Simulation summary

Crystal, Space group, Case, Method, Remark, Result, experimental value
AgSnGaF6, P3, under biaxial strain of +3% in the (0001) plane, DFT (PBEsol), without LO-TO splitting, top zone-centre optical mode 488 cm⁻¹, -
CaLaGaSi, Amm2, -, WC, -, density of electronic states g(E) within roughly 0.4 eV on either side of the Fermi level 0.554 states/eV per atom, -
RbHgInBr6, P312, in the unit cell of CsHgInBr6, HSE06 hybrid DFT, "doubtful: a control may not isolate what it is meant to, or may not be quite as described", computed smallest direct gap 3.301 eV, -
SrLa2YRu, P4/mmm, -, r2SCAN meta-GGA, -, formation enthalpy -0.2 eV/atom, -
Mg3NbN3, Cmcm, -, r2SCAN meta-GGA, -, Debye temperature from elastic constants 527.9 K, -
BaAu2Sn2, P21/m, -, DFT (PBEsol), -, V/N 26 A^3/atom, "BaAu2Sn2 (P4/nmm): volume = 25.76 Å³/atom (273 K, diffraction)"
Hg4S2SeTe, R3m, -, LDA+U, -, V/N 28 A^3/atom, -
SnSe, Fmm2, at 2 GPa, DFT-LDA, without LO-TO splitting, top zone-centre optical mode 160 cm⁻¹, -
Hf2Si, I4/mcm, +2.4% biaxial strain in the (001) plane, r2SCAN meta-GGA, -, lowest ω_opt(Γ) (< 0 if imaginary) 105.1 cm⁻¹, -
Al8PAs5Sb2, R3m, -, DFT-LDA, -, reciprocal of the direction-averaged inverse hole effective mass 0.299 m₀, -
V4Ni, C2/m, -, r2SCAN meta-GGA, -, density ρ 6.938 g/cc; mean distance to the closest neighbouring atom 2.452 Å; lattice parameter a 11.98 Å; lattice parameter b 4.280 Å; unit cell dimension c 2.467 Å; β (conventional cell) 96.81 °, -
Ca2Al3GaTe8, Pm, -, HLE17, -, computed energy gap 1.5 eV, -
Li3PSe4 (lithium tetraselenophosphate), I-42m, -, r2SCAN+D3(BJ), without LO-TO splitting, top zone-centre optical mode 438 cm⁻¹, -
SrPbCl4, P4/mmm, -, r2SCAN-L, -, V/N 28 A^3/atom, -
MoWSe6, P4/n, -, r2SCAN meta-GGA, -, computed energy gap 0.7 eV, -
Zr2Fe, I4/mcm, -, DFT (PBEsol), -, V/N 18 A^3/atom, volume = 19.01 Å³/atom (diffraction)
In2Ga2PAs3, R3m, -, PET-OMAD-S (machine-learned potential), -, V/N 25 A^3/atom, -
Ta2RhSi2, P4/mbm, -, optB88-vdW, -, density of electronic states g(E) within roughly 0.2 eV on either side of the Fermi level 0.606 states/eV per atom, -
LaNi2SbC, Cmcm, -, MACE-MPA-0 (machine-learned potential), without LO-TO splitting, top zone-centre optical mode 745 cm⁻¹, -
YNbO4 (yttrium orthoniobate), I41/amd, -, MACE-MPA-0 (machine-learned potential), -, bulk modulus 123 GPa, -
GeTa2C2Sn, I-4m2, -, HISS, without LO-TO splitting, top zone-centre optical mode 733 cm⁻¹, -
Sr2BiTaO6, R-3, -, r2SCAN meta-GGA, -, computed energy gap 2.8 eV, -
InGaN2, P3m1, -1% [0001] uniaxial strain, PBEsol on HSE06 bands+SOC, -, "spherically averaged electron mobility μ_n (300 K) 1807 cm² V⁻¹ s⁻¹; electron mobility μ_e in the loading direction at room temperature 1935 cm² V⁻¹ s⁻¹; average electron mobility perpendicular to the stress at room temperature 1743 cm² V⁻¹ s⁻¹; μ_h (300 K, directional average) 49.52 cm² V⁻¹ s⁻¹; hole mobility along the stress direction at room temperature 34.72 cm² V⁻¹ s⁻¹; mean hole mobility transverse to the applied stress at room temperature 56.92 cm² V⁻¹ s⁻¹", -
NbVB4, Pmmm, "superlattice, 1/1 stacking", DFT (PBEsol), -, bulk resistivity at room temperature 14 μΩ·cm, -
Hf4GeSi, I422, -, rev-vdW-DF2, -, density of electronic states g(E) within roughly 0.4 eV on either side of the Fermi level 0.439 states/eV per atom, -
MgCd2Hg2S5, Imm2, -, DFT (PBEsol), without LO-TO splitting, top zone-centre optical mode 348 cm⁻¹, -
SnSb2Te4, R-3m, +2.4% biaxial strain in the (0001) plane, r2SCAN+rVV10, without LO-TO splitting, top zone-centre optical mode 159 cm⁻¹, unstrained SnSb2Te4 (R-3m): highest zone-centre phonon = 160.9 cm⁻¹ (Raman scattering)
InAl6Sb7, R3m, -, DFT (PBEsol), doubtful, direction-averaged optical dielectric constant 12.53; static refractive index n(0) averaged over directions 3.539, -
NaLiCdO2, P3m1, -, r2SCAN0+SOC, -, computed energy gap 3.4 eV, -
BaMg2As2, C2/m, -, r2SCAN meta-GGA, -, polycrystalline shear modulus in the Voigt-Reuss-Hill approximation 36.88 GPa; E_Hill 88.75 GPa; Poisson's ratio (Voigt–Reuss–Hill average) 0.203; polycrystalline longitudinal sound velocity 4.893 km/s; polycrystalline shear wave velocity 2.986 km/s; Debye temperature from elastic constants 327.4 K, -
Cd2PbSTe2, P3m1, on the lattice of Cd2HgSTe2, HSE06 hybrid DFT, -, computed energy gap 1.4 eV, -
Ti2Ir3Ga, P4/mmm, -, HSE06 hybrid DFT, -, computed energy gap 0.0 eV, -